First-principles data

At the DFT-LDA level, orthorhombic Tl₂SeO₄ in Pnma (remark: it relaxed far from the starting structure) shows a volume of 17.3 Å³ per atom. As measured, it has a volume of 18.91 Å³/atom (diffraction).
At the DFT (PBE) level, cubic PtAs₂ in Pa3̄ shows a volume of 18.5 Å³ per atom. In experiments on it, the volume is 17.71 Å³/atom (diffraction).
At the r2SCANh level, defect chalcopyrite ZnGa₂Se₄ in I4̄ shows a volume of 24.1 Å³ per atom.
According to HSEsol, YbCl2 in Pbca has a volume of 24.8 Å³ per atom. In experiments on YbCl2 (Pbca), the volume is 25.61 Å³/atom (diffraction).
At the DFT (PBE) level, cubic Ni₂TaAl in Fm3̄m shows a volume of 13.4 Å³ per atom.
According to MACE-MPA-0 (a learned potential that was trained on PBE), at its own relaxed structure and not DFT's, D022 VAl₃ has a volume of 14.2 Å³ per atom.
According to r2SCAN meta-GGA, triclinic Tl₄Nb₂S₁₁ in P1̄ has a volume of 26.7 Å³ per atom. In experiments on it, the volume is 25.44 Å³/atom (diffraction).
At the B3LYP level, Na3Sn2ClF6 in R-3c shows a volume of 18.6 Å³ per atom.
According to r2SCAN meta-GGA, monoclinic AsSeI in P2₁/c has a volume of 32.8 Å³ per atom. In experiments on it, the volume is 30.09 Å³/atom (diffraction).
According to PET-OMATPES (a learned potential that was trained on r2SCAN), at its own relaxed structure and not DFT's, trigonal CoBr₂ in P3̄m1 has a volume of 25.9 Å³ per atom.
At the RPBE level, triclinic LiSrAl₃N₄ in P1̄ shows a volume of 12.0 Å³ per atom.
According to OFR2, cubic SrF₂ in Fm3̄m has a volume of 15.9 Å³ per atom. When it is measured, the volume is 15.54 Å³/atom (diffraction).